First-principles data

| Crystal | Space group | Case | lab value | Theory | Remark | Result |
|---|---|---|---|---|---|---|
| Ir4FeSr2Ge3 | P-4m2 | -0.75% uniaxial strain along [110] | - | MGGAC | - | net magnetization 0.36 μ_B/atom |
| MnZnF4 | Pnc2 | - | - | PBEsol+U | not the ground state; doubtful: it includes the strain energy of another functional's geometry | structural energy difference relative to the P-1 form -0.09 meV/atom |
| NiCoLa2C | P4/mmm | - | - | MACE-MPA-0 (machine-learned potential) | - | second-order elastic constant C44 4.31 GPa; νH 0.381 |
| HfLi2Br6 | P-31m | - | - | vdW-DF | doubtful | electron band mass 2.99 mₑ |
| ordered In0.6Ga0.4N | C2/m | - | - | PET-OMAD-S (machine-learned potential) | - | compression modulus 179 GPa |
| Pt6RhMn | I4/mmm | - | - | DFT-r2SCAN | - | average DOS within approximately ±0.4 eV of the Fermi level 1.058 states/eV per atom; largest single-site spin moment (m_max) 4.121 μ_B |
| ordered Cu2CdSn0.5Si0.5SSe3 | Cm | +2% uniaxial strain along [001] | - | DFT-HSE06 | - | a-axis length 10.96 Å; unit cell dimension b 8.144 Å; lattice constant c 8.265 Å; mass density 5.240 g/cm3; average distance from each atom to its closest neighbor 2.363 Å; shortest center-to-vertex distance in the Sn coordination polyhedron 2.424 Å |
| BiInCuCo3 | P3m1 | - | - | AM05 | - | net magnetization 0.17 μ_B/atom |
| Ga3In4P3As4 | R3m | at 4.5 GPa | - | DFT-PBEsol | - | average volume per atom 23.2 A^3/atom |
| FeRuP4 | P2/m | +1% biaxial strain in the (001) plane | - | DFT-PBEsol | - | average volume per atom 13.5 A^3/atom |
| C14H4Br6N4 | P-1 | - | - | HSE06+D3(BJ) | - | calculated VBM–CBM gap 3.00 eV |
| A15 IrNb3 | - | -0.5% uniaxial strain along [111] | unstrained IrNb3 (Pm-3n): volume 16.92 Å³/atom (diffraction) | DFT-r2SCAN | - | average volume per atom 17.0 A^3/atom |
| Sn6Ru5Co | C2/m | +1.2% biaxial strain in the (001) plane | - | DFT (LDA) | - | net magnetization 0.11 μ_B/atom |
| ordered SnS0.5Se0.5Te | P3m1 | - | - | DFT-HSE06 | - | calculated VBM–CBM gap 0.00 eV |
| NbBiO4 | Cmc21 | - | - | DFT-r2SCAN | - | E_form -2.33 eV per atom |
| GaNaGeO4 | I-4 | - | - | DFT-r2SCAN | - | E_form -2.00 eV per atom |
| Hf2Pr2O5S2 | I4/mmm | - | - | MACE-MPA-0 (machine-learned potential) | - | average volume per atom 17.7 A^3/atom |
| ordered Mg0.25Cd0.75NbBi | Amm2 | - | - | PET-OMat-S (machine-learned potential) | - | E_form 0.09 eV per atom |
| MnCdSe2 | Cm | +1.6% biaxial strain in the (001) plane | - | PET-OMat-S (machine-learned potential) | - | strain energy 3.289 meV/atom; average in-plane stress (σxx + σyy)/2 (tensile > 0) 1.204 GPa |
| MoInNaF6 | P312 | - | - | DFT-PBEsol | - | average volume per atom 17.5 A^3/atom |
| BiAlCa2O6 | Fm-3m | - | - | DFT-HSE06 | - | E_form -2.23 eV per atom |
| Nb4GaC3 | P63/mmc | - | - | PET-MAD-S 1.6 (machine-learned potential) | - | second-order elastic constant C44 133.0 GPa; νH 0.264; polycrystalline P-wave velocity 6.742 km s⁻¹; S-wave velocity of the polycrystalline material 3.818 km s⁻¹; Debye temperature (elastic) 537.7 K |
| Mo2V | I4/mmm | - | - | DFT-HSE06 | doubtful: it includes the strain energy of another functional's geometry | E_form -0.15 eV per atom |
| Pb2CSn | Ama2 | +0.5% biaxial strain in the (001) plane | - | WC | - | average DOS within approximately ±0.2 eV of the Fermi level 0.330 states/eV per atom |
| ordered TaSnS3.5Se0.5 | P3m1 | - | - | r2SCAN+D3(BJ)-ATM+SOC | - | average DOS within approximately ±0.4 eV of the Fermi level 0.308 states/eV per atom |
| TiHfBiKO6 | F-43m | - | - | DFT-r2SCAN | doubtful | electron band mass 0.30 mₑ |
| Zn4CoNb5 | P4/mmm | - | - | DFT-r2SCAN | - | average DOS within approximately ±0.2 eV of the Fermi level 0.608 states/eV per atom; spin polarization around the Fermi energy -6.62 %; Voigt–Reuss–Hill shear modulus 69.04 GPa; Hill-averaged Young's modulus 179.8 GPa; second-order elastic constant C11 236.7 GPa; second-order elastic constant C12 95.06 GPa |
| Al5PAs2Sb2 | I-4m2 | - | - | M11-L | - | calculated VBM–CBM gap 1.72 eV |
| wurtzite InAs | P63mc | - | InAs (F-43m): formation enthalpy -58.6 kJ/mol, or -0.304 eV/atom (298 K) | DFT-r2SCAN | - | E_form -0.39 eV per atom |
| ordered InGaTe1.5S1.5 | Cm | - | - | DFT-r2SCAN | doubtful: it includes the strain energy of another functional's geometry | E_form -0.54 eV per atom |
| skippenite (Bi2Se2Te) | R-3m | - | Bi2Se2Te (alloy, R-3m): band gap 0.25 eV (ARPES at 10-80 K) | HISS+SOC | - | calculated direct gap Eg,dir 0.234 eV |
| Ga6Au3Pd | P3m1 | - | - | SCAN | - | average DOS within approximately ±0.2 eV of the Fermi level 0.291 states/eV per atom |